Simulation summary

Formula & Space group & Case & Theory & Remark & Result & measured \\
\hline
Ba4Ga & I4/m & (101)-oriented surface, t_film = 11.6 Å & r2SCAN+rVV10 & - & density of states within about 0.2 eV of the Fermi level 1.136 states/eV per atom & - \\
dizirconium silicide (Zr2Si) & I4/mcm & - & GGA-PBEsol & - & density of states within about 0.4 eV of the Fermi level 0.599 states/eV per atom & - \\
CoCrP2 & Pmc2_1 & Co_P^0 (next to 2 Co, 4 Cr and 2 P), 32 atoms per supercell, pure elements as reference & GGA-PBEsol & - & formation energy 3.1 eV & - \\
AsSBr & P2_1/m & Si_As, site fraction 1/8 & rVV10 & - & substitution energy 0.1 eV & - \\
NiSiP2 & P3m1 & (11-20)-oriented surface, t_film = 3.4 Å & HSE03 & - & density of states within about 0.2 eV of the Fermi level 0.384 states/eV per atom & - \\
Pt2Co3Cu3 & C222 & - & r²SCAN & - & formation energy 0.0 eV per atom & - \\
Ga2SeTe2 & Cm & - & HSE & - & volume 30 Å³ per atom & - \\
In3GaP4 & I-42m & - & r2SCAN+SOC & - & calculated widest gap near the Fermi level 1.225 eV; calculated gap between filled and empty levels 1.225 eV & In0.75Ga0.25P (P63mc): band gap = 1.6 eV (nanostructure, 10 K, photoluminescence assigned to band-to-band emission) \\
Ba2CdB2O6 & C2/m & (100)-oriented surface, t_film = 12.7 Å & mBEEF & doubtful: it includes the strain energy of another functional's geometry & surface energy 0.7 J/m² & - \\
Cd4HgZn3Se8 & P3m1 & Sb_Se (site 4 of 8), site fraction 1/24 & LDA & doubtful: it includes the strain energy of another functional's geometry & substitution energy 2.2 eV & - \\
IrCo6Pt & Pmmm & - & GGA-PBEsol & - & lattice constant a 2.588 Å; lattice constant b 5.197 Å; lattice constant c 6.902 Å & - \\
Nb3WMo2 & Cmmm & (100)-oriented surface, t_film = 4.5 Å & r²SCAN & doubtful: the cells may differ in a second way, such as a distortion that only some of them made, so their differences needn't come from the stated change & work function 4.4 eV & - \\
Ba2Ta2O7 & C2/m & - & GGA-PBEsol & - & formation energy -3.0 eV per atom & - \\
TiNiZnIn & F-43m & (110) surface, 6.6 Å film & r²SCAN & - & mean distance to the nearest neighbour 2.605 Å; distance between the film's outermost nuclei 5.212 Å; shortest distance between two atoms 2.493 Å & - \\
InAl3P2As2 & Cm & (010)-oriented surface, t_film = 10.0 Å & HSE & - & mean distance to the nearest neighbour 2.391 Å; distance between the film's outermost nuclei 8.523 Å; shortest distance between two atoms 2.311 Å & - \\
PdSn5 & Fmmm & Zn_Pd, site fraction 1/4 & HSEsol & - & density of states within about 0.4 eV of the Fermi level 0.377 states/eV per atom & - \\
MgNb2Ir2 & P4/mbm & - & PET-OMat-S (machine-learned potential) & - & lowest optical phonon at the zone centre (negative if imaginary) 57.38 cm⁻¹ & - \\
Ca2YZn3 & - & film, in (110) orientation,, thickness ~8 Å, Sr replacing the outermost Ca atoms & HSE & - & density of states within about 0.2 eV of the Fermi level 0.744 states/eV per atom & - \\
HfNbNiGe2 & C2/m & W_Hf, site fraction 1/6 & r²SCAN & - & lattice constant a 9.683 Å; lattice constant b 3.851 Å; lattice constant c 9.422 Å; mean distance from the doped site to its 9 nearest neighbours 2.772 Å; change in volume per atom -1.221 % & - \\
BaSrHfS4 & I4mm & - & HSE & - & lattice constant a 4.909 Å; lattice constant c 15.40 Å; density 4.759 g/cm³; mean distance to the nearest neighbour 2.628 Å; mean distance from Hf to its 6 nearest neighbours 2.482 Å & - \\
Zr4GaSi & P4/mcc & (101)-oriented surface, t_film = 8.3 Å & vdW-DF3-opt2 & - & work function 3.8 eV & - \\
Sr2PdAg & Fm-3m & (110)-oriented surface, t_film = 10.6 Å & GGA-PBEsol & - & density of states within about 0.2 eV of the Fermi level 0.491 states/eV per atom & - \\
TaMo3 & P4/mmm & neutral Mo vacancy (site 4 of 4), 32-atom cell & optPBE-vdW & - & density of states within about 0.4 eV of the Fermi level 0.651 states/eV per atom & - \\
GeSb2Te4 & R3m & - & HSE & - & calculated widest gap near the Fermi level 0.419 eV; calculated gap between filled and empty levels 0.419 eV & - \\